Computed values

Task: estimate the DFT (LDA) result for ZnPb2S2Se [C2].
Answer: volume per atom 23 Å3/atom

Task: estimate the DFT-PBEsol result for Mg6ZnGa2 [P-62m].
Answer: volume per atom 19 Å3/atom

Task: estimate the DFT-r2SCAN result for Sn5S2Se2Te [R3m].
Answer: volume per atom 28 Å3/atom

Q: What does PET-OMat-S (machine-learned potential) give for IrCo4 [C2/m] (uniaxially strained by -0.8% along [100])?
A: The volume per atom is 12 Å3/atom.

Q: What does optB88-vdW give for La2AlSi [Amm2]?
A: The volume per atom is 28 Å3/atom.

Q: What does DFT-r2SCAN give for Ir2Ni [Pnma]?
A: The volume per atom is 13 Å3/atom.

Q: What does MACE-MPA-0 (machine-learned potential) give for AgCu2I4 [P-42m]?
A: The volume per atom is 34 Å3/atom.

Task: estimate the DFT-r2SCAN result for Lu3CuO6 [P-1] (uniaxially strained by -3% along [010]).
Answer: volume per atom 12 Å3/atom

Task: estimate the DFT-PBEsol result for Ga3N2As [R3].
Answer: volume per atom 15 Å3/atom

Task: estimate the DFT (LDA) result for PtN2 [Pa-3] (-0.5% biaxial strain in the (111) plane).
Answer: volume per atom 9 Å3/atom

Q: What does MEAM (force field) give for B2 NiMn?
A: The volume per atom is 12 Å3/atom.
In the lab, it shows a volume of 13.23 Å³/atom (diffraction).

Q: What does DFT-PBEsol give for Sc2CoNiZn2 [Pmna]?
A: The volume per atom is 14 Å3/atom.